Computed values

compound, symmetry, measured, functional, result
Ce3RuSn6, Cmcm, -, r²SCAN, density of states at the Fermi level 0.62 per eV per atom
TaNb12Au3, Pmmm, -, r²SCAN, Fermi-level DOS projected onto Ta 5d orbitals (per eV per Ta atom) 0.73; Fermi-level DOS projected onto Nb 4d orbitals (per eV per Nb atom) 1.17; Fermi-level DOS projected onto Au 5d orbitals (per eV per Au atom) 0.25
VRh6Sb, P4/mmm, -, r²SCAN, cell volume per atom 14.3 Å³ per atom
YCrMoO6, P-31c, -, r2SCAN+U, C11 295 GPa; C12 138 GPa; C13 115 GPa; C33 192 GPa; C44 77.8 GPa; C15 20.4 GPa
Li2EuYF8, I-4, -, r2SCAN shifted to the HSE06 gap, n(0) 1.45; high-frequency relative permittivity 2.09; n at 589 nm 1.45; optical birefringence (λ → ∞) 0.015; optical birefringence at 589 nm 0.015; Abbe number (ν_d) 130
TmCd2, P6/mmm, TmCd2 (P-3m1): volume = 23.46 Å³/atom (diffraction), r²SCAN, cell volume per atom 23.4 Å³ per atom
Hf6CrSn2, P-62m, -, r²SCAN, log-log slope of magnetic moment versus volume 2.21; modulus of hydrostatic compression 110 GPa
Li3PaPu2S6, C2/m, -, r²SCAN, site-projected magnetic moment of Pa 0.98 μB; site-projected magnetic moment of Pu 4.96 μB
Ca2AsAt, R-3m, -, r2SCAN+rVV10, As 4s orbital occupancy per atom 1.8; centroid of the occupied As 4s PDOS (E_VBM = 0) -8.98 eV; As 4p orbital occupancy per atom 5.0; centroid of the occupied As 4p PDOS (E_VBM = 0) -0.79 eV; At 6p orbital occupancy per atom 5.7; centroid of the occupied At 6p PDOS (E_VBM = 0) -3.24 eV
epsilon-Co, P4132, "Co (P63/mmc): plasma energy = 3.97 eV (Drude fit by eye to infrared optical constants), product of resistivity and mean free path = 12.2 10⁻¹⁶ Ω m² (film, by Fuchs' model, Fuchs-Sondheimer fit of resistivity against thickness)", r²SCAN, "Drude plasma energy ħΩ_p 4.67 eV; v_F,rms 3.77 ×10⁵ m/s; figure of merit ρ_0λ 14.4 ×10⁻¹⁶ Ω m²; current spin polarization 90 %"
KHTeOF4, P21, -, r²SCAN, shear modulus G 8.9 GPa; elastic modulus (E) 23.2 GPa; Poisson ratio (ν) 0.31; density ρ 3.50 g cm⁻³; modulus of hydrostatic compression 19.7 GPa; A^U 0.76
ZrTeSe, C2/m, -, r2SCAN+rVV10, average Bader volume of Zr 14.1 Å3; average Bader volume of Te 39.5 Å3; average Bader volume of Se 32.1 Å3